Q: What does r2SCAN+rVV10 give for hexagonal Er3NiGaS7 (P6_3, hexagonal)?
A: The shear modulus is 41 GPa and the Young's modulus is 104 GPa.

Task: estimate the HSE06 result for orthorhombic LaGaOSe2 (Pca2_1, orthorhombic).
Answer: calculated least direct gap 2.50 eV

Task: estimate the r2SCAN+rVV10 result for orthorhombic Hg2CdTe2Se (Imm2, orthorhombic).
Answer: net moment 0.00 μB per atom

Task: estimate the r²SCAN result for triclinic Hf27Zr26NbN54 (P-1, triclinic).
Answer: energy of formation -1.91 eV per atom

Task: estimate the r²SCAN result for TmPaTc2 (Fm-3m).
Answer: energy of formation -0.25 eV per atom

Task: estimate the r²SCAN result for trigonal LuYO3 (P3m1, trigonal).
Answer: calculated least direct gap 4.89 eV

Task: estimate the r²SCAN result for the (301) surface of CaAu2Si (Pnma).
Answer: work function 3.56 eV

Q: What does r2SCAN+rVV10 give for tetragonal Mg2SnSiAs4 (I-4, tetragonal)?
A: The elongation of the equilibrium shape is 1, the flatness of the equilibrium shape is 1.05, the share of the equilibrium shape on its main form of face is 35 %, the mean surface energy of the equilibrium shape is 0.839 J/m², the formation energy of a 5 nm particle is -0.235 eV per atom and the sphericity of the equilibrium shape is 0.94.

Task: estimate the r²SCAN result for rhombohedral Y2Zn2Te (R-3m, rhombohedral).
Answer: density 5.98 g/cm³, energy above competing phases 5 meV/atom, cohesive energy 3.59 eV/atom and states at Fermi level 0.76 per eV per atom

Task: estimate the r²SCAN result for Y8VNi7Bi8 (F-43m).
Answer: shear modulus 48 GPa and Young's modulus 122 GPa

Task: estimate the r2SCAN+rVV10 result for cubic ordered In0.875Ga0.125P (F-43m, cubic).
Answer: shear modulus 36 GPa and Young's modulus 92 GPa

Task: estimate the r²SCAN result for cubic Ti6InBi (Pm-3, cubic).
Answer: largest atomic moment 0.81 μB, magnetisation 0.54 T, size of the spin polarisation at Fermi level 6 % and lead of parallel spins over the best other order 15 meV per magnetic atom

Task: estimate the r2SCANh result for monoclinic Zn15PtO16 (Cm, monoclinic).
Answer: volume 11.9 Å³ per atom

Task: estimate the r2SCAN+rVV10 result for trigonal BiCo2O6 (P-31m, trigonal).
Answer: shear modulus 90 GPa and Young's modulus 223 GPa

Task: estimate the r²SCAN result for Mn2Ni2GeSi (Pmc21).
Answer: mean energy of a set of vacancies 1.31 eV

Q: What does r²SCAN give for a (21-31)-oriented rhombohedral Pd3PtAl3Si surface (R3, rhombohedral)?
A: The surface energy is 1.43 J/m².

Q: What does r2SCAN+rVV10, without spin-orbit coupling, averaged at 300 K, over all directions give for rhombohedral InGaAsP (R3m, rhombohedral)?
A: The mean hole mass is 0.36 mₑ.

Q: What does r²SCAN give for the point defect V_O (q = 0) in tetragonal ZrGeO4 (I4_1/a, tetragonal)?
A: The change of the net moment by a vacancy is 0.00 μB.

Q: What does r²SCAN give for tetragonal Ba2Ta5O9 (P4/mmm, tetragonal)?
A: The bulk modulus is 208 GPa.

Task: estimate the r²SCAN result for Sc8PtAu2 (C2/m).
Answer: energy of formation -0.65 eV per atom

Task: estimate the HSE06 result for orthorhombic K2CrO3 (Cmc2_1, orthorhombic).
Answer: calculated least direct gap 2.85 eV

Task: estimate the PBEsol result for orthorhombic GaHf23N12 (Pmm2, orthorhombic).
Answer: volume 15.1 Å³ per atom

Task: estimate the r2SCAN+U result for rhombohedral Co16GeO3(CO3)15 (R32, rhombohedral).
Answer: volume 9.5 Å³ per atom

Q: What does r2SCAN+rVV10 give for LuInO3 (Ibca)?
A: The net moment is 0.00 μB per atom.

Task: estimate the r2SCAN+rVV10 result for tetragonal Ag3SnSe4 (I-42m, tetragonal).
Answer: shear modulus 9 GPa and Young's modulus 26 GPa

Q: What does HSE06 give for SnB4O7 (Pmn21)?
A: The calculated band gap is 4.77 eV.

Task: estimate the r²SCAN result for a (100)-oriented monoclinic Pb4ZnTiNb2O12 surface (Pm, monoclinic).
Answer: surface energy 0.83 J/m²

Q: What does r2SCANh give for KIrS2 (R-3m)?
A: The calculated least direct gap is 2.35 eV, the calculated band gap with spin-orbit coupling is 2.21 eV, the density is 6.17 g/cm³ and the energy above competing phases is -68 meV/atom.

Task: estimate the HSE06 result for SrCa7Sn16O40 (Fmm2).
Answer: calculated band gap with spin-orbit coupling 3.18 eV, density 5.29 g/cm³ and energy above competing phases 92 meV/atom

Q: What does r²SCAN give for a (100)-oriented orthorhombic Y3Mg2Ru surface (Cmmm, orthorhombic)?
A: The work function is 3.28 eV.

Task: estimate the r²SCAN result for orthorhombic LaSnBi (Cmcm, orthorhombic).
Answer: bulk modulus 54 GPa

Task: estimate the revTPSS result for hexagonal Mg5Rh2 (P6_3/mmc, hexagonal).
Answer: volume 18.1 Å³ per atom
Experiment gives Mg5Rh2 (P63/mmc) a volume of 18.09 Å³/atom (diffraction).